- Sn₃GaRh₄La₂ [C222, orthorhombic], Bi on the Sn site (Bi_Sn) (4-fold site), on 1 of 9 sublattice sites: optB88-vdW (remark: doubtful: it includes the strain energy of another functional's geometry) substitution energy 0.64 eV
- PtCuCaO₄ [Imma, orthorhombic]: SOGGA11 maximum local spin moment 0.574 Bohr magnetons
- Mn₆W₂MoSi₃ [C2/m, monoclinic]: BEEF-vdW ΔE_f -0.24 eV/atom
- W₂Ta₂C₃Si [C2/m, monoclinic]: hybrid DFT (HSE06) density of states within about 0.2 eV of the Fermi energy 0.321 states/eV per atom
- Y4PtIn3 [P4/mmm], Pd substituting for Pt, 1 in 4: DFT (r2SCAN) cell parameter a 3.546 angstrom, c lattice constant 16.01 angstrom, average bond length at the dopant site (8 nearest neighbors) 3.034 angstrom, change in average atomic volume 0.023 %
- ordered Sn₀.₂₅Ge₀.₆₂₅Si₀.₁₂₅ [Pm, monoclinic], neutral vacancy on the Sn sublattice (V_Sn) (next to 2 Ge and 2 Si), supercell size: 32 atoms: DFT (r2SCAN) average outward relaxation of the first-neighbor shell around the defect -0.292 angstrom, greatest distance moved by any host atom 0.388 angstrom
- AlGa₂Mn₃ [Cmmm, orthorhombic]: DFT (LDA) density of states within about 0.2 eV of the Fermi energy 0.543 states/eV per atom, spin polarization around the Fermi energy -32.21 %, maximum local spin moment 2.555 Bohr magnetons
- Mn₂CuSe₄ [Fd3̄m, cubic], neutral antisite Mn on the Cu sublattice (Mn_Cu), 28-atom host supercell, chemical potentials taken from the elemental phases: DFT (PBEsol) formation energy 0.65 eV
- PtRh(101) surface [P4/nmm, tetragonal], 10.2 Å thin film: DFT (PBEsol) (remark: doubtful) density of states within about 0.2 eV of the Fermi energy 1.710 states/eV per atom
- Pt5Pd4 [Immm], (010) surface, 12.4 Å film: DFT (r2SCAN) mean distance to the closest neighbouring atom 2.703 angstrom, geometric slab thickness excluding atomic radii 11.20 angstrom, minimum atomic pair distance r_min 2.678 angstrom
- magnesium sulfide [Cm, monoclinic]: DFT (r2SCAN) V/N 22.6 Å3/atom [lab value: MgS (Fm-3m): volume 17.61 Å³/atom (diffraction)]
- Nb3WMo8 [Immm], (001) surface, 9.5 Å film: DFT (r2SCAN) work function φ 4.08 eV
- AuAgS₂(010) surface [C2/m, monoclinic], 5.4 Å thin film: MVS density of states within about 0.2 eV of the Fermi energy 0.803 states/eV per atom
- Sc₃La₂(112̄0) surface [R3̄m, rhombohedral], 6.8 Å thin film: r²SCAN+SOC density of states within about 0.2 eV of the Fermi energy 1.463 states/eV per atom
- Zr5NbCN5 [P4/mmm], Sb substituting for Nb, 1 in 4: BEEF-vdW substitution energy 4.94 eV
- PtTa₃ [Pm3̄n, cubic]: N12-SX computed band-gap energy 0.00 eV [lab value: band gap 0 eV (A15, a metal, no gap)]
- Zr3Ti2O5 [C2/m]: DFT (r2SCAN) mixing enthalpy with respect to C2/m TiO and C2/m ZrO 22.27 meV/atom
- SrBa₅S₆ [C2/m, monoclinic]: SevenNet-0 (machine-learned potential) Debye temperature derived from elastic moduli 209.5 K
- B2 TiRu [Pm-3m]: r²SCAN-L density of states within about 0.4 eV of the Fermi energy 0.285 states/eV per atom
- Co₂SrGeP(100) surface [I4mm, tetragonal], 5.7 Å thin film: DFT (r2SCAN) density of states within about 0.2 eV of the Fermi energy 0.693 states/eV per atom
- CmAs(001) surface [Fm3̄m, cubic], 8.7 Å thin film: DFT (r2SCAN) density of states within about 0.2 eV of the Fermi energy 0.090 states/eV per atom, spin polarization around the Fermi energy 92.86 %, maximum local spin moment 6.593 Bohr magnetons
- PdPt2Sb2 [R-3m], In substituting for Sb, 1 in 14: DFT (r2SCAN) density of states within about 0.4 eV of the Fermi energy 0.376 states/eV per atom
- strontium orthosilicate [Fddd, orthorhombic]: vdW-DF-cx computed min. direct gap 4.349 eV
- Cr₄GeSe₈ [F4̄3m, cubic], neutral Se interstitial (Seᵢ), 26-atom host supercell, chemical potentials taken from the elemental phases: DFT (PBEsol) formation energy 1.37 eV
- TiCu2Al [P63/mmc], (10-10) surface, 3.5 Å film: PET-OMAD-S (machine-learned potential) surface energy 2.34 J/m^2
- ordered Ta₀.₆₂₅Nb₀.₃₇₅C [R3̄m, rhombohedral], Hf on the Nb site (Hf_Nb) (site 2 of 2), dopant: Hf, 11.1%: DFT (r2SCAN) density of states within about 0.4 eV of the Fermi energy 0.312 states/eV per atom
- In2Ga4P5As [P3m1], Si substituting for Ga (site 2 of 4), 1 in 16: PET-OMat-S (machine-learned potential) substitution energy 1.00 eV
- Zr2Ta2WC5 [C2/m], neutral C vacancy (next to 2 Ta and 4 Zr), 30-atom cell: HSE12s density of states within about 0.4 eV of the Fermi energy 0.262 states/eV per atom
- lithium hexafluoroplumbate [R3, rhombohedral], neutral vacancy on the F sublattice (V_F) (site 2 of 2), 36-atom host supercell, chemical potentials taken from the elemental phases: r²SCAN+rVV10 (remark: doubtful: it includes the strain energy of another functional's geometry) formation energy 3.06 eV
- Cu₂Ba₃Rb₂Sb₂S₁₀ [P1̄, triclinic]: HISS computed largest E_g near the Fermi energy 2.935 eV, computed E_LUMO − E_HOMO 2.935 eV
- Mg₅Sb(100) surface [Cmmm, orthorhombic], 6.6 Å thin film: hybrid DFT (HSE06) work function φ 3.83 eV
- AuPdSb₄ [P4/mmm, tetragonal]: PBEsol+DMFT computed band-gap energy 0.00 eV